First-principles data

Formula  Symmetry  Case  experiment  Method  Remark  net magnetic moment μ [Bohr magnetons per atom]
CoMn2NbO6  P1  -  -  r2SCAN meta-GGA  -  0.20
MnFePtPd intermetallic  No. 44  keeping the MnFePtNi lattice  -  DFT-LDA  -  0.00
ScMnAu$_2$ intermetallic  No. 123  keeping the ScMnPt$_2$ lattice  -  r2SCAN meta-GGA  -  0.87
VMnCo$_4$Ga$_2$ intermetallic  No. 166  -  -  DFT (PBEsol)  -  0.74
Ba$_2$MnSeO$_6$  No. 123  -  -  DFT (PBEsol)  not the ground state  0.32
MnFe3PdNi5  Pmm2  -  -  r2SCAN meta-GGA  doubtful: it relaxed to a cell whose proportions differ from the given one's by over 8%  1.69
Co$_2$Cu$_5$Ni$_5$ intermetallic  No. 12  -  -  r2SCAN meta-GGA  -  0.54
Hf$_4$MnCu intermetallic  No. 123  -  -  DFT (PBEsol)  -  0.07
quaternary Heusler CrFeCoGe  No. 216  -0.8% equibiaxial strain in (001)  unstrained CrFeCoGe (F-43m): saturation moment per atom = 0.75 μB (polycrystal, 5 K, M(H) in a PPMS)  r2SCAN+rVV10  -  0.75
BaMnSb$_2$O$_8$  No. 12  ↑↑ spin arrangement  -  r2SCAN meta-GGA  -  0.25
MoRu$_6$Co$_3$ intermetallic  No. 156  +3% equibiaxial strain in (10$\bar{1}$0)  -  HSE06 hybrid DFT  doubtful: the cells may be in different spin or electronic states, so their differences needn't come from the stated change  0.67
LiSmS2  R-3m  -  -  DFT (PBEsol)  -  1.25
VMoS2Se2  R3m  -  -  HSE06+D3(BJ)  -  0.17
lead manganese cadmium fluoride PbMnCdF$_6$  No. 149  -  -  DFT (PBEsol)  -  0.56
manganese bismuth oxide MnBi$_2$O$_6$  No. 162  keeping the MgBi$_2$O$_6$ lattice  -  r2SCAN meta-GGA  doubtful: the cell's symmetry or starting geometry may have kept it from a lower structure  0.33
ferberite (FeWO$_4$)  -  (001) in-plane biaxial strain of +2.25%, no out-of-plane cell relaxation  -  DFT (PBEsol)  -  0.67
barium iron tantalum oxide Ba$_2$FeTaO$_6$  No. 123  -  -  TPSS  not the ground state  0.42
Ti$_2$Pd$_5$Cu intermetallic  No. 139  keeping the Mn$_2$Pd$_5$Cu lattice  -  GAM  -  0.16
uranium palladium antimonide UPdSb$_2$  No. 129  +1% equibiaxial strain in (001)  -  DFT (PBEsol)  -  0.00
cesium osmium fluoride CsOsF$_6$  No. 166  ε_[1$\bar{1}$00] = -0.5%, uniaxial  -  DD-RSH-CAM  -  0.38
yttrium cobalt aluminum boride Y$_2$Co$_6$Al$_3$B  No. 187  -  -  PBEsol+SOC  doubtful  0.12
MnN$_2$Se$_2$  No. 164  -  -  DFT (PBEsol)  -  0.58
cesium thulium sulfide CsTmS$_2$  No. 166  +2% equibiaxial strain in (0001)  -  DFT (PBEsol)  -  0.50
MnPtCu$_2$ intermetallic  No. 123  at 10 gigapascals  -  DFT-LDA  -  1.08